Computed values

formula	space group	case	functional	average volume per atom [Å³ per atom]	experiment
Sr2MgS3	P-3m1	-	DFT-PBEsol	23	-
RbSbH6	Pmmm	2.5 GPa	r2SCAN+D3(BJ)	14	-
D019 MoCo3	P63/mmc	-3% uniaxial strain along [1-100]	EAM (force field)	13	unstrained MoCo3 (P63/mmc): volume 11.69 Å³/atom (diffraction)
Zr3Fe2Cu	Cmmm	+1% equibiaxial strain in (001)	EAM (force field)	16	-
In3GaNAs3	R3m	4 GPa	PET-OMat-S (machine-learned potential)	24	-
zircon-type gadolinium vanadate	-	-2.4% [001] uniaxial strain	DFT-PBEsol	13	unstrained GdVO4 (I41/amd): volume 13.86 Å³/atom (293 K, diffraction)
mercury(II) phosphide (Hg3P2)	P4_2/nmc	-	MACE-MPA-0 (machine-learned potential)	26	-
Rb3CrSe4	I-43m	-	N12	35	-
L11 PtCu	R-3m	+1.6% equibiaxial strain in (10-10)	BLYP	15	-
La3YIn4	P4/mmm	+4.5% [100] uniaxial strain	DFT (r2SCAN)	30	-
KReF6	Fm-3m	+1% [110] uniaxial strain	DFT-PBEsol	23	-
titanium dioxide-II	Pbcn	-	GFN1-xTB (tight binding)	9	TiO2 (P42/mnm): volume 10.39 Å³/atom (300 K, diffraction)